First-principles data

* WZn$_{2}$CaN$_{4}$ [#31]: r2SCAN meta-GGA cohesive energy per atom with spin-orbit coupling (SOC) 4.68 eV atom⁻¹
* TlBa$_{2}$O$_{7}$H$_{7}$ [#15]: r2SCAN meta-GGA electron Fröhlich parameter α$_{e}$ 3.38, electron-polaron binding energy E$_{b}$ 145 meV, e⁻ polaron eff. mass 1.1 m0, averaged LO-phonon energy E$_{LO}$ 41 meV
* RhBO$_{3}$ [#167]: r2SCAN meta-GGA phonon cutoff frequency 1347 1/cm, highest LO phonon frequency at Γ 1330 1/cm, mean phonon frequency 576 1/cm, Debye temperature θ$_{D}$ from the average phonon frequency 1104 K, largest phonon DOS gap 265 1/cm, ZPVE 107.0 meV atom⁻¹
* kesterite-type copper zinc germanium sulfide, valence-band holes: HSE06 + spin-orbit coupling thermopower at 300 K for a doping level of 1e+18 cm⁻³ 556 uV/K, thermopower at 300 K for a doping level of 1e+19 cm⁻³ 363 uV/K, thermopower at 300 K for a doping level of 1e+20 cm⁻³ 197 uV/K, thermopower at 300 K for a doping level of 1e+21 cm⁻³ 70 uV/K
* SnSeS [#12]: r2SCAN+rVV10 (remark: without LO-TO splitting) highest optical phonon frequency at Γ 314 1/cm
* barium dititanate [#12]: r2SCAN meta-GGA formation energy from the elements -3.39 eV atom⁻¹
* germanium diarsenide [#55]: r2SCAN + spin-orbit coupling (remark: The undoped crystal's own electrons and holes change the coefficient by 10 μV/K or more up to 10¹⁸ per cm³ at 900 K, and the second set's often at heavier doping and lower temperature too. Those values hang on the gap, and on giving electrons and holes the same relaxation time. r2SCAN usually makes a gap too narrow. HSE06 gives these bands a gap of 1.24 eV) intrinsic conductivity normalised by the relaxation time τ at 600 K 0.00060 ×10¹⁸ per Ω m s, intrinsic conductivity normalised by the relaxation time τ at 900 K 0.027 ×10¹⁸ per Ω m s
* β-gallium(II) sulfide [#194], temperature: 600 K: r2SCAN+rVV10 median mean free path Λ of thermal energy carriers 63 nm, κ-weighted median phonon speed 2.6 km/s, τ$_{median}$ of heat-conducting phonons 19 ps
* ScP5 [P21/m]: r2SCAN meta-GGA ε(0) 15.8
* V$_{9}$O$_{17}$ [#2]: r2SCAN+U formation energy from the elements -2.48 eV atom⁻¹
* Ba$_{7}$GeB$_{6}$O$_{18}$ [#148], temperature: 600 K: r2SCAN meta-GGA cubic-to-harmonic force ratio in percent at classical thermal displacements 20, Γ$_{4ph}$ as a percentage of Γ$_{total}$ for heat-carrying phonons 20, 100 × κ$_{C}$/(κ$_{P}$ + κ$_{C}$) 53
* Mg2TiO4 [P4122]: r2SCAN meta-GGA linear thermal expansion coefficient α$_{a}$ at 300 K 7.2 10⁻⁶/K, b-axis CTE at 300 K 7.2 10⁻⁶/K, α$_{c}$(300 K) 8.3 10⁻⁶/K [expt.: Mg2TiO4 (Fd-3m): linear thermal expansion coefficient = 10.1 10⁻⁶/K (298 to 773 K); Mg2TiO4 (alloy, Fd-3m): linear thermal expansion coefficient = 8.1 10⁻⁶/K (298 to 473 K, high-temperature XRD)]
* ordered Ba$_{0.5}$Sr$_{0.5}$As$_{2}$ [#6], temperature: 600 K: r2SCAN+rVV10 50% quantile of the κ$_{L}$-weighted phonon frequency distribution for a 100 nm grain size 52 1/cm, 90% quantile of the κ$_{L}$-weighted phonon frequency distribution for a 100 nm grain size 106 1/cm
* AlRhFeTi [#216], temperature: 300 K: r2SCAN meta-GGA 50% quantile of the κ$_{L}$-weighted phonon frequency distribution for a 100 nm grain size 154 1/cm, 90% quantile of the κ$_{L}$-weighted phonon frequency distribution for a 100 nm grain size 279 1/cm
* CaNi3(P2O7)2 [P21/c]: r2SCAN+U energy above the ground-state hull 0.0 meV atom⁻¹, volumetric mass density 3.87 g/cm^3
* Li2BeSiO4 [C2221], electrons: HSE06 + spin-orbit coupling thermopower at 300 K for a doping level of 1e+18 cm⁻³ -420 uV/K, thermopower at 300 K for a doping level of 1e+19 cm⁻³ -228 uV/K, thermopower at 300 K for a doping level of 1e+20 cm⁻³ -77 uV/K